beta-KBH4: calculated and measured properties

Lattice constant c. Calculations give 6.518 Å with r2SCAN+D4, 6.516 Å with PBE+D3, 6.877 Å with revPBE, 6.576 Å with vdW-DF-cx, 6.557 Å with MS2, 6.489 Å with r2SCAN+D3, 6.619 Å with revTPSS, 6.626 Å with HSE06, 6.517 Å with PBEsol, 6.669 Å with PBE, 6.613 Å with PBE0, 6.556 Å with r²SCAN, 6.33 Å with LDA and 6.518 Å with optB86b-vdW. In the lab it is 6.598 Å (10 K, X-ray powder diffraction) and 6.571 Å (low-temperature tetragonal, below 197 K).

Lattice constant a. Calculations give 4.733 Å with AM05, 4.646 Å with optB88-vdW, 4.808 Å with BEEF-vdW, 4.636 Å with PBEsol, 4.934 Å with RPBE, 4.714 Å with revTPSS, 4.678 Å with r²SCAN, 4.907 Å with revPBE, 4.633 Å with r2SCAN+rVV10, 4.623 Å with vdW-DF3-opt2, 4.723 Å with HSE06, 4.751 Å with PBE, 4.503 Å with LDA and 4.725 Å with PBE0. Measurements give 4.684 Å (low-temperature tetragonal, below 197 K), 4.684 Å (diffraction) and 4.7 Å (10 K, X-ray powder diffraction).

Volume. Calculations give 12.3 Å³/atom with PBE0, 12.56 Å³/atom with PBE, 12.94 Å³/atom with BEEF-vdW, 11.69 Å³/atom with PBE+D3, 11.95 Å³/atom with PET-OMATPES (a learned potential that was trained on r2SCAN), at its own relaxed structure and not DFT's, 12.26 Å³/atom with revTPSS, 12.06 Å³/atom with vdW-DF-cx, 11.96 Å³/atom with r²SCAN, 10.57 Å³/atom with LDA, 12.32 Å³/atom with HSE06, 11.71 Å³/atom with optB88-vdW, 11.74 Å³/atom with r2SCAN+D4, 13.8 Å³/atom with revPBE and 11.62 Å³/atom with r2SCAN+rVV10. In the lab it is 12.01 Å³/atom (diffraction).